First-principles data

formula & symmetry & system & theory & result & experiment \\
\hline
cubic HfO2 & Fm-3m & - & LDA & enthalpy of formation -3.85 eV/atom & HfO2 (P21/c): formation enthalpy = -1145 kJ/mol (298 K, Barin thermochemical tables) \\
CrMo2N6W3 & No. 12 & (001) plane strained biaxially by -1.2% & r2SCAN+rVV10 & calculated energy gap 0.00 eV & - \\